{"compound": "PtB", "space_group": "P63/mmc", "method": "r2SCAN", "shear modulus [GPa]": 50, "Young's modulus [GPa]": 140}
{"compound": "Li6Mn2ON2S", "space_group": "Pc", "method": "PBE0", "largest atomic moment [μB]": 3.82, "magnetisation [T]": 0.00}
{"compound": "Cu3CdTc4O12", "space_group": "Im-3", "method": "r²SCAN+U", "volume [Å³/atom]": 10.5}
{"compound": "Ba2LaRuNb4O15", "space_group": "P4/mbm", "system": "double counting: following, bands: pbesol, kelvin: 600", "method": "PBEsol+DMFT at 600 K", "magnetic ions' share of the states at the poorer edge of the gap by DMFT, taken as 0 if there is no gap or a wide band sets it [%]": 0.00}
{"compound": "TiSnWO7", "space_group": "P-1", "method": "r2SCAN", "density [g/cm³]": 6.65, "energy above competing phases [meV/atom]": 22, "cohesive energy [eV/atom]": 6.04}
{"compound": "Mg3IrO5", "space_group": "Pmmm", "method": "r2SCAN", "largest atomic moment [μB]": 0.39, "magnetisation [T]": 0.16, "size of the spin polarisation at Fermi level [%]": 49, "lead of parallel spins over the best other order [meV per magnetic atom]": 9}
{"compound": "NbVCo", "space_group": "P4122", "method": "PBEsol", "shear modulus [GPa]": 71, "Young's modulus [GPa]": 193}
{"compound": "aluminum orthophosphate", "space_group": "C2/m", "method": "r2SCAN", "shear modulus [GPa]": 93, "Young's modulus [GPa]": 239, "experimental value": "AlPO4 (α-quartz type, P3121): shear modulus = 33.02 GPa (298 K, Hill average from single-crystal constants, ultrasonic pulse)"}
{"compound": "Na2ZnH2O", "space_group": "Cmc21", "method": "r2SCAN", "volume [Å³/atom]": 13.4}
{"compound": "YbFeSiO5", "space_group": "P-1", "method": "r2SCAN", "remark": "the magnetic order is undecided", "largest atomic moment [μB]": 3.67, "magnetisation [T]": 0.08, "size of the spin polarisation at Fermi level [%]": 75, "lead of parallel spins over the best other order [meV per magnetic atom]": -69.7}
{"compound": "LaCuAl", "space_group": "P-62m", "system": "(10-11) surface", "method": "r²SCAN+rVV10", "work function [eV]": 3.22}
{"compound": "CrCoSi", "space_group": "Pnma", "method": "r2SCAN", "volume [Å³/atom]": 12.0}
{"compound": "GeMo2O6", "space_group": "Pnnm", "method": "r²SCAN+U", "largest atomic moment [μB]": 1.04, "magnetisation [T]": 0.00, "lead of parallel spins over the best other order [meV per magnetic atom]": -44.8}
{"compound": "Mn2Ni2SiAs", "space_group": "R3m", "method": "r2SCAN", "volume [Å³/atom]": 14.1}
{"compound": "Sc2VTe5", "space_group": "Pc", "method": "r²SCAN+rVV10", "net moment [μB/atom]": 0.00}
{"compound": "Gd4O5", "space_group": "Pbca", "method": "r2SCAN", "net moment [μB/atom]": 0.00}
{"compound": "La2YRhO6", "space_group": "P21", "method": "r2SCAN", "volume [Å³/atom]": 13.8}
{"compound": "Ta2PtSn3", "space_group": "P-3m1", "method": "r2SCAN", "calculated band gap [eV]": 0.00}
{"compound": "chlorine cyanide", "space_group": "Pmmn", "method": "HSE06", "calculated least direct gap [eV]": 7.33}
{"compound": "NbOsIr", "space_group": "I41/amd", "method": "r2SCAN", "volume [Å³/atom]": 15.2}
{"compound": "B2S3", "space_group": "C2", "method": "r2SCAN", "shear modulus [GPa]": 1, "Young's modulus [GPa]": 3}
{"compound": "Cu2RuO5", "space_group": "C2/c", "method": "r2SCAN", "volume [Å³/atom]": 10.7}
{"compound": "CrVTe4", "space_group": "Pnma", "method": "optB88-vdW", "largest atomic moment [μB]": 2.76, "magnetisation [T]": 0.00, "size of the spin polarisation at Fermi level [%]": 0.00, "lead of parallel spins over the best other order [meV per magnetic atom]": -8}
{"compound": "VNiB", "space_group": "F-43m", "method": "r2SCAN", "energy of formation [eV/atom]": -0.19}
{"compound": "CaRhGa2", "space_group": "Cmcm", "method": "the RPA on formation and cohesion (on r²SCAN's orbitals)", "formation energy by the RPA [eV per atom]": -0.62, "cohesive energy by the RPA [eV per atom]": 3.78}
{"compound": "Mn2SiO4", "space_group": "I4/mmm", "method": "r2SCAN", "shear modulus [GPa]": 95.9, "Young's modulus [GPa]": 250, "experimental value": "Mn2SiO4 (Pnma): shear modulus = 54.6 GPa (ultrasonic resonance)"}
{"compound": "LuOsPd", "space_group": "P1", "method": "r2SCAN", "volume [Å³/atom]": 17.6}
{"compound": "AuSbO4", "space_group": "C2/c", "method": "r2SCAN", "energy of formation [eV/atom]": -0.85}
{"compound": "ZnAlGeN3", "space_group": "Pna21", "method": "r2SCAN", "calculated least direct gap [eV]": 3.05}
{"compound": "Zn3Be2SiP2Se4", "space_group": "Cm", "method": "r2SCAN", "energy of formation [eV/atom]": -0.66}
{"compound": "AlSi5B23", "space_group": "P1", "method": "r²SCAN+rVV10", "shear modulus [GPa]": 133, "Young's modulus [GPa]": 317}
{"compound": "ZrGe2N4", "space_group": "R-3", "method": "r2SCAN", "energy of formation [eV/atom]": -0.61}